DFT results

BaPdAlGa (space group R3m) / PBEsol / cell volume per atom: 24.6 Å³/atom
Mo2Rh (space group Fd-3m) / rev-vdW-DF2 / cell volume per atom: 15.6 Å³/atom
TaMo5 (space group C2/m) / PBEsol / cell volume per atom: 15.7 Å³/atom
InSbTe3 (space group Cmc21) / HSE06+D3(BJ) / cell volume per atom: 30.2 Å³/atom
Ni2CuAl3 (space group Cmmm), under 10 GPa / PET-OMat-S (machine-learned potential) / cell volume per atom: 11.6 Å³/atom
Ba2Pt (space group R-3m) / r2SCAN+rVV10 / cell volume per atom: 44.4 Å³/atom
V2Ni3 (space group I4/mmm) / r²SCAN / cell volume per atom: 11.3 Å³/atom
RbRhTe2 (space group R-3m) / r²SCAN / cell volume per atom: 29.5 Å³/atom
WSi (space group P213) / TPSS / cell volume per atom: 14.3 Å³/atom
AgAu5Ga2 (space group I4/mmm) / r²SCAN / cell volume per atom: 17.2 Å³/atom
Hg2Zn4TeSSe4 (space group C2) / r2SCAN+D4+SOC / cell volume per atom: 24.8 Å³/atom
ordered GaSb0.75P0.25 (space group P-43m) / r²SCAN / cell volume per atom: 26.5 Å³/atom
Mn3Rh (space group Pm-3m), ε_biax = +0.75% in the (001) plane / PBEsol (remark: doubtful) / cell volume per atom: 11.6 Å³/atom
YZrNi4Ga2 (space group P-6m2) / AM05 / cell volume per atom: 14.9 Å³/atom
C54-titanium disilicide / HISS / cell volume per atom: 13.7 Å³/atom; vs experiment: volume 14.14 Å³/atom (diffraction)
ordered BeS0.5Se0.5 (space group P-4m2), under 1.5 GPa / PET-OMat-S+D3(BJ) (machine-learned potential) / cell volume per atom: 15.0 Å³/atom
ZrAg5 (space group P4/mmm) / PET-OMAD-S (machine-learned potential) / cell volume per atom: 17.4 Å³/atom
ordered In0.2Al0.8As0.2P0.2Sb0.6 (space group Cm) / PBEsol / cell volume per atom: 26.7 Å³/atom
CaAu2Al (space group P63/mmc) / HISS+SOC / cell volume per atom: 21.1 Å³/atom
IF3 (space group Cmc21), at 4 GPa / PET-MAD-S 1.6+D3(BJ) (machine-learned potential) (remark: doubtful: this method may have relaxed the cell to another structure than the given one) / cell volume per atom: 15.0 Å³/atom
coloradoite (mercury telluride), under 8 GPa / LDA / cell volume per atom: 29.7 Å³/atom; vs experiment: HgTe (F-43m) at ambient pressure: volume 34.01 Å³/atom (diffraction)
HfNi2Si2 (space group I4/mmm), under 15 GPa / r²SCAN / cell volume per atom: 12.5 Å³/atom
TiVInC (space group P63mc) / PET-OMat-S (machine-learned potential) / cell volume per atom: 14.3 Å³/atom
Rb2Au2SeTe (space group Amm2) / PBEsol / cell volume per atom: 34.7 Å³/atom
CdBiAs (space group P3m1) / PBEsol / cell volume per atom: 25.6 Å³/atom
Sc2GaC (space group R3m) / PET-MAD-S 1.6 (machine-learned potential) / cell volume per atom: 17.1 Å³/atom
wurtzite cadmium sulfide (space group P63mc), under 3 GPa / PET-OMat-S (machine-learned potential) / cell volume per atom: 24.9 Å³/atom; vs experiment: CdS (P63mc) at ambient pressure: volume 25.12 Å³/atom (diffraction)
Ag2LuGaSe2Te2 (space group C2) / r²SCAN / cell volume per atom: 30.0 Å³/atom
delafossite YCuO2 (space group R-3m), [11-20] axis strained uniaxially by -1% / optB88-vdW / cell volume per atom: 15.4 Å³/atom
ordered Si3Sn0.5Ge1.5C (space group Fmm2) / MACE-MPA-0 (machine-learned potential) / cell volume per atom: 18.5 Å³/atom
In7PAs6 (space group R3m), under 2 GPa / CHGNet 0.3.0 (machine-learned potential) / cell volume per atom: 27.9 Å³/atom
TaNbAu3 (space group Cmcm) / PET-OMAD-S (machine-learned potential) / cell volume per atom: 16.9 Å³/atom